Crystal	Method	Elastic constant C33 [GPa]	Elastic constant C44 [GPa]	Elastic constant C66 [GPa]	measured
hexagonal close-packed osmium	LAK	841	264	262	C33 819.9 GPa (single crystal, 300 K), C44 259.2 GPa (single crystal, 300 K), C66 268 GPa (single crystal)